DFT results

| Formula | Symmetry | Case | Functional | Remark | Result | experimental value |
|---|---|---|---|---|---|---|
| In3BSbAs3 | Amm2 | - | PBEsol | without LO-TO splitting | highest phonon wavenumber at q = 0 (without LO–TO splitting) 513 cm⁻¹ | - |
| Sc₂Ir₃Zn | P3̄m1 | - | r2SCAN+SOC | - | E_f -0.8 eV per atom | - |
| BaSrCu4 | P6/mmm | - | PBEsol | - | E_f 0.0 eV per atom | - |
| ordered Cs₀.₅Rb₀.₅AuH₃ | I4̄m2 | - | HSE06+BSE | - | binding energy of the lowest zero-momentum exciton 0.518 eV; lowest dipole-allowed exciton energy 3.007 eV; n_BSE(589 nm) 2.588 | - |
| BaAsO₃ | Fm3̄m | - | r2SCAN | - | average volume per atom 13 Å3/atom | - |
| MnOsAl | P4/nmm | - | r2SCAN | - | density of electronic states g(E) within roughly 0.2 eV on either side of the Fermi level 0.826 states/eV per atom; VRH shear modulus G 146.9 GPa; VRH-averaged elastic modulus E 370.6 GPa; C11 416.0 GPa; C12 176.8 GPa; C13 205.2 GPa | - |
| Cs₂AuCl | Cmcm | - | HSE06 | - | E_f -1.2 eV per atom | - |
| CaPtAs | P-6m2 | on the lattice of LaPtAs | HSEsol | - | calculated energy gap 0.0 eV | unstrained CaPtAs (I41md): band gap 0 eV (a metal, no gap) |
| thortveitite-type Co₂As₂O₇ | - | external pressure of 10 GPa | HISS | - | calculated energy gap 5.3 eV | - |
| K₃LuBi₂O₈ | P3̄m1 | - | HSE06 | - | calculated direct band gap 3.036 eV | - |
| D022 VAl₃ | I4/mmm | -1.6% strain applied along the [100] axis | TM | - | density of electronic states g(E) within roughly 0.2 eV on either side of the Fermi level 0.232 states/eV per atom; ⟨v_F⟩ 2.048 10⁵ m/s; total energy per atom referenced to zero strain 2.277 meV per atom; σ (uniaxial, tension positive) -3.083 GPa | - |
| Sc₂TaZn₆ | P6/mmm | - | optB88-vdW | - | density of electronic states g(E) within roughly 0.2 eV on either side of the Fermi level 0.589 states/eV per atom | - |
| Pt₃Te₂ | R32 | - | PBEsol | - | lowest zone-center optical phonon frequency (negative if imaginary) 100.0 cm⁻¹; phonon-limited in-plane resistivity ρ_ab at room temperature 20.58 uOhm cm; phonon contribution to the c-axis resistivity at room temperature 22.01 uOhm cm; electron-phonon interaction constant lambda 0.232; 300 K electron mean free path 11.59 nm | - |
| ordered LiBeP₀.₅As₀.₅ | P4mm | - | PBEsol | - | Debye temperature Θ_D from the average sound velocity 526.2 K | - |
| MnAl | Pm-3m | +2% biaxial strain in the (111) plane, other dimensions held | LDA | - | density of electronic states g(E) within roughly 0.2 eV on either side of the Fermi level 1.098 states/eV per atom; ⟨v_F⟩ 2.560 10⁵ m/s; spin polarisation near the Fermi level -82.66 %; maximum local spin moment 1.800 μB; total energy per atom referenced to zero strain 12.53 meV per atom; mean in-plane stress σ_∥ (positive = tensile) 7.964 GPa | unstrained MnAl (τ, P4/mmm): ordered moment 1.94 μB (for Mn) |
| wulfenite (PbMoO4) | I41/a | - | PBEsol | without LO-TO splitting | highest phonon wavenumber at q = 0 (without LO–TO splitting) 867 cm⁻¹ | highest zone-centre phonon 866 cm⁻¹ (powder, Raman) |